DFT results

HSE run on Co3Sn2S2 (space group R-3m), +1% biaxial strain in the (0001) plane finished: largest spin moment on one atom = 0.534 μB [experiment: unstrained Co3Sn2S2 (rhombohedral shandite, R-3m): ordered moment = 0.3 μB (for Co, earlier transport measurements as cited)]
r²SCAN run on ScTiN₂ (space group P4/mmm) finished: volume = 10 Å³ per atom